[DFT-PBEsol] CaMg2As2O8 (R-3): mean atomic volume = 11.6 Å3/atom
[DFT-PBEsol] NbPdSi (Pnma), -1% axial strain in the [100] direction: mean atomic volume = 14.8 Å3/atom
[DFT-PBEsol] PtHgF6 (R-3): mean atomic volume = 14.2 Å3/atom
[PET-OMat-S (machine-learned potential)] Nb2Co2GeSi (Pmc21), at 12 GPa: mean atomic volume = 13.2 Å3/atom
[DFT-r2SCAN] GaVO4 (Cmcm): mean atomic volume = 11.5 Å3/atom
[DFT-HSE06] Ni2Zn (Immm) (remark: doubtful: a missing or small moment may come from starting with too little spin, or none): mean atomic volume = 11.3 Å3/atom
[DFT-r2SCAN] SrHg2Ga2 (P4/nmm): mean atomic volume = 23.8 Å3/atom
[MACE-MPA-0 (machine-learned potential)] AuNiP (P4/nmm): mean atomic volume = 14.8 Å3/atom
[DFT-HSE06] LaAuO2 (Pnnm), ε_biax = +1.5% in the (010) plane: mean atomic volume = 17.5 Å3/atom
[PET-OMat-S (machine-learned potential)] CdBe3S3Te (R3m): mean atomic volume = 19.1 Å3/atom
[PET-MAD-S 1.6 (machine-learned potential)] Y2ZrIr3 (P4/mmm), +2% biaxial strain in the (001) plane: mean atomic volume = 19.6 Å3/atom
[GFN1-xTB (tight binding)] Ga5AlP5As (P3m1): mean atomic volume = 22.5 Å3/atom
[DFT-r2SCAN] FeB2 (Pmmn): mean atomic volume = 7.6 Å3/atom [experiment: FeB2 (P6/mmm): volume 8.12 Å³/atom (diffraction)]
[DFT-HSE06] CaAu5Si2 (Immm): mean atomic volume = 19.1 Å3/atom
[DFT-PBEsol] MgCd3Zn2S6 (P3m1), ε_biax = -2% in the (11-20) plane: mean atomic volume = 22.1 Å3/atom
[DFT-r2SCAN] SrPb2Se3 (Immm): mean atomic volume = 30.1 Å3/atom
[DFT-PBEsol] PdPtSi (P4/nmm): mean atomic volume = 15.2 Å3/atom
[SevenNet-0 (machine-learned potential)] CrPd2 (Fmmm): mean atomic volume = 14.1 Å3/atom
[r²SCAN+rVV10] VAs (I41md): mean atomic volume = 14.9 Å3/atom
[PET-OMAD-S (machine-learned potential)] Rb3KCu2Sb2 (Pm), -1.2% axial strain in the [100] direction: mean atomic volume = 33.8 Å3/atom
[PET-OMat-S (machine-learned potential)] SrCd2Sn2 (P21/m): mean atomic volume = 29.2 Å3/atom
[N12] MgAc2O4 (I4/mmm): mean atomic volume = 14.3 Å3/atom
[DFT-PBEsol] TaZnPd6 (P-6m2): mean atomic volume = 14.6 Å3/atom
[SevenNet-l3i5 (machine-learned potential)] Mn3CoPtNi (P4mm): mean atomic volume = 13.2 Å3/atom
[DFT (LDA)] Y4AlS3 (I4/mmm): mean atomic volume = 21.0 Å3/atom
[DFT-HSE06] Nb4Ga3 (P6/mmm): mean atomic volume = 16.3 Å3/atom
[DFT-r2SCAN] Be3CdHg3S7 (R3m), -0.5% axial strain in the [0001] direction: mean atomic volume = 20.6 Å3/atom
[DFT-HSE06] InGa2Al3As6 (P3m1), -0.8% axial strain in the [11-20] direction (remark: doubtful: the cell may not be fully relaxed): mean atomic volume = 23.6 Å3/atom
[DFT-HSE06] Na4MgSi2Se6 (C2), -2% uniaxial strain along [100]: mean atomic volume = 23.4 Å3/atom
[DFT-r2SCAN] ScCo5 (P6/mmm): mean atomic volume = 12.9 Å3/atom
[DFT-r2SCAN] Y4PdNi2Zn (R-3m): mean atomic volume = 20.6 Å3/atom
[DFT-r2SCAN] MgHg2Be2Te5 (R3m), at 2 GPa: mean atomic volume = 28.7 Å3/atom